First-principles data

Formula  Space group  Case  Method  Remark  Result  observed
MgSc<sub>2</sub>HfO<sub>6</sub>  Imm2, orthorhombic  -  r2SCAN  -  crystal density 5.407 g/cm3; average nearest-neighbor distance 2.013 angstrom; cell parameter a 5.608 angstrom; b-axis length 8.291 angstrom; lattice parameter c 5.135 angstrom; mean radius of the first coordination shell around the hafnium site 1.926 angstrom  -
Mn<sub>2</sub>PtPd<sub>5</sub>  P4/mmm, tetragonal  -1.6% biaxial strain in the (110) plane  PBEsol  -  cell parameter a 3.848 angstrom; lattice parameter c 7.598 angstrom; crystal density 12.36 g/cm3; average nearest-neighbor distance 2.678 angstrom; smallest first-neighbour distance of platinum 2.678 angstrom; longest Pt bond length in the first coordination shell 2.763 angstrom  -
silver gallium oxide  I-42d, tetragonal  -  PBE+D3(BJ)  doubtful: the gap is so narrow that the bands may be crossed or inverted  calculated min. direct gap 0.144 eV  AgGaO2 (β, cristobalite structure, Pna21): band gap = 2.18 eV
BaZrAl<sub>4</sub>Ge<sub>4</sub>  P2/m, monoclinic  -  PBE  -  cell volume per atom 22.2 A^3/atom  -
Al4TeSe2S  P3m1  -  LDA  -  formation energy from the elements -0.62 eV atom⁻¹  -
ZrSnS<sub>2</sub>Se<sub>2</sub>  -  two-dimensional crystal, +0.5% biaxial strain in its plane  PET-MAD-S 1.6 (machine-learned potential)  -  E<sub>strained</sub> − E<sub>unstrained</sub> 0.525 meV atom⁻¹; mean normal membrane stress (tension positive) 0.407 N/m  -
Al<sub>3</sub>PAsSb  Cm, monoclinic  -  PBEsol  doubtful: it includes the strain energy of another functional's geometry  formation energy from the elements -0.32 eV atom⁻¹  -
LiNbMoO6  R3  -  PBE  -  cell volume per atom 12.3 A^3/atom  -
Mo<sub>4</sub>S<sub>5</sub>Te<sub>3</sub>  Pm, monoclinic  +1% uniaxial strain along [010]  PBE+D3(BJ)  -  calculated min. direct gap 0.951 eV  -
GdGa<sub>2</sub>AlO<sub>6</sub>  R3, rhombohedral  -0.75% uniaxial strain along [0001]  PBEsol  -  mean transverse normal strain 0.154 %  -
BaLa<sub>2</sub>HfO<sub>6</sub>  P4/mmm, tetragonal  -  r2SCAN  doubtful: it includes the strain energy of another functional's geometry  formation energy from the elements -2.60 eV atom⁻¹  -
titanium dioxide  Fd-3m, cubic  -2.4% uniaxial strain along [001]  GFN1-xTB (tight binding)  -  cell volume per atom 21.1 A^3/atom  unstrained TiO2 (P42/mnm): volume = 10.39 Å³/atom (diffraction)
gold  -  -  PBE  -  electronic density of states near the Fermi level (within about 0.2 eV) 0.291 states/eV per atom; average Fermi velocity 13.29 10⁵ m/s; Hill-averaged shear modulus G<sub>H</sub> 20.01 GPa; Hill-averaged Young's modulus 57.32 GPa; C11 149.8 GPa; C12 137.1 GPa  shear modulus = 28.2 GPa (polycrystal), Young's modulus = 77 GPa (293 K), C11 = 186 GPa (single crystal, 298 K, adiabatic), C12 = 157 GPa (fcc)
WMoS2Se2  P-6m2  +1.5% uniaxial strain along [1-100]  GFN1-xTB (tight binding)  -  calculated band gap E<sub>g</sub> 1.24 eV  WMoS2Se2 (alloy, P63/mmc): optical gap = 1.74 eV (nanostructure, UV-Vis absorbance)
BiAsN2F2  C2/c  -  PBE+D3(BJ)  -  cell parameter a 7.372 angstrom; b-axis length 12.06 angstrom; lattice parameter c 5.239 angstrom; crystal density 6.301 g/cm3; average nearest-neighbor distance 1.834 angstrom; ∠(a, c) of the conventional cell 127.7 deg  -
K2NaCrF6  Fm-3m  -  PBE  -  Hill-averaged shear modulus G<sub>H</sub> 25.24 GPa; Hill-averaged Young's modulus 63.46 GPa; C11 86.91 GPa; C12 21.90 GPa; C44 21.29 GPa; maximum local spin moment 2.801 μ_B  -
Pd<sub>2</sub>GeSi  P2<sub>1</sub>, monoclinic  on the lattice of Ni2GeSi  r²SCAN+rVV10  -  electronic density of states near the Fermi level (within about 0.2 eV) 0.240 states/eV per atom  -
Ba<sub>3</sub>HfTi<sub>2</sub>O<sub>9</sub>  Pmm2, orthorhombic  -  r2SCAN  -  conduction-band effective mass 0.88 m_e  -
titanium orthosilicate  F-43m, cubic  on the lattice of GeSiO4  PBEsol  -  Hill-averaged shear modulus G<sub>H</sub> 14.59 GPa; Hill-averaged Young's modulus 42.48 GPa; C11 173.0 GPa; C44 21.14 GPa  -
VAl<sub>2</sub>F<sub>9</sub>  Cmcm, orthorhombic  -  PBE+U  -  cell volume per atom 13.8 A^3/atom  -
Sb<sub>2</sub>SeTe<sub>2</sub>  -  two-dimensional crystal, +2.4% biaxial strain in its plane  r²SCAN+D3(BJ)  doubtful  electron affinity χ 4.36 eV  -
nickel oxide  Fm-3m, cubic  +0.75% biaxial strain in the (001) plane  rev-vdW-DF2  not the ground state  magnetic moment 0.67 Bohr magnetons per atom  -
nevskite (bismuth monoselenide)  -  -0.5% biaxial strain in the (0001) plane  PBE+D3(BJ)  -  cell volume per atom 29.0 A^3/atom  unstrained BiSe (Fm-3m): volume = 26.87 Å³/atom (diffraction)
Tl<sub>2</sub>MnGeTe<sub>4</sub>  I-42m, tetragonal  -  PBEsol  -  formation energy from the elements -0.13 eV atom⁻¹  -
Zn<sub>2</sub>AsF  R3m, rhombohedral  at 2 GPa  LDA  -  cell volume per atom 14.9 A^3/atom  -
lanthanum lutetium oxide  P3m1, trigonal  -  GW (G₀W₀@PBE)  doubtful  calculated band gap E<sub>g</sub> 4.68 eV  LaLuO3 (Pnma): optical gap = 5.6 eV (at an unstated temperature, on a single crystal)
GeSiO<sub>4</sub>  Cc, monoclinic  +1% biaxial strain in the (100) plane  r2SCAN  -  longest O bond length in the first coordination shell 1.742 angstrom  -
CrSb2  Pnnm  -  TPSS  not the ground state  electronic density of states near the Fermi level (within about 0.2 eV) 0.514 states/eV per atom; spin polarisation in the vicinity of the Fermi level -90.27 %; maximum local spin moment 2.067 μ_B  ordered moment = 1.9 μB (orthorhombic marcasite, for Cr, neutron diffraction)
HgPbSTe  R3m  -  PBEsol  -  cell volume per atom 26.4 A^3/atom  -
Cs4Ge3S3  Fmm2  -  optB88-vdW  doubtful: it includes the strain energy of another functional's geometry  formation energy from the elements -0.72 eV atom⁻¹  -
NbWO4  P21/c  +4.5% shear strain between [010] and [001]  PBE  -  electronic density of states near the Fermi level (within about 0.4 eV) 0.924 states/eV per atom; E<sub>strained</sub> − E<sub>unstrained</sub> 3.247 meV atom⁻¹; tangential stress 2.224 GPa  -
Ca2ZrSnO6  I4/m  -  r2SCAN  -  formation energy from the elements -2.99 eV atom⁻¹  -